{"compound": "Ba2AsI", "space_group": "R-3m", "method": "SG4", "remark": "without LO-TO splitting", "highest zone-center phonon frequency [cm-1]": 135}
{"compound": "hexagonal LaFBr2", "space_group": "P6_3/mmc, hexagonal", "system": "+1.5% axial strain in the [11-20] direction", "method": "r2SCAN+D3(BJ)", "volume [Å³/atom]": 27.1}
{"compound": "orthorhombic LaPtIn3", "space_group": "Fmm2, orthorhombic", "method": "DFT-r2SCAN", "volume [Å³/atom]": 24.9}
{"compound": "ScGa2AlN4", "space_group": "Pmm2", "method": "r2SCAN+D3(BJ)", "volume [Å³/atom]": 11.7}
{"compound": "tetragonal AuCuInGaTe4", "space_group": "I-4, tetragonal", "method": "WC", "theoretical band gap [eV]": 0.00}
{"compound": "rhombohedral PbMoF6", "space_group": "R-3m, rhombohedral", "system": "in the unit cell of BaMoF6", "method": "DFT-HSE06", "net magnetic moment [μB/atom]": 0.25}
{"compound": "cubic BN", "system": "strained +2.25% in shear between [110] and [001]", "method": "DFT-PBEsol", "theoretical smallest direct gap [eV]": 8.390, "expt.": "BN (hexagonal (layered), P63/mmc): smallest direct gap = 6.42 eV (film, 300 K, photocurrent excitation spectroscopy)"}
{"compound": "rhombohedral PbHfO3", "space_group": "R3m, rhombohedral", "system": "(0001) biaxial strain, ε = -1.5%", "method": "DFT (LDA)", "energy relative to the unstrained cell [meV/atom]": 5.900, "mean in-plane stress, positive in tension [GPa]": -4.654}
{"compound": "orthorhombic ScGaAl", "space_group": "Pmma, orthorhombic", "method": "DFT-HSE06", "volume [Å³/atom]": 17.9}
{"compound": "KP3", "space_group": "I4/mcm", "system": "on the lattice of RbP3", "method": "r2SCAN+D3(BJ)-ATM", "lowest optical phonon at the zone centre (negative if imaginary) [cm⁻¹]": 31.93, "mean electronic relative permittivity": 4.782, "long-wavelength refractive index (mean over directions)": 2.187}
{"compound": "WPtNi2", "space_group": "I-4m2", "method": "DFT-PBEsol", "formation energy [eV/atom]": -0.22}
{"compound": "monoclinic Hf10PbSi", "space_group": "C2/m, monoclinic", "method": "HSE12s", "theoretical band gap [eV]": 0.00}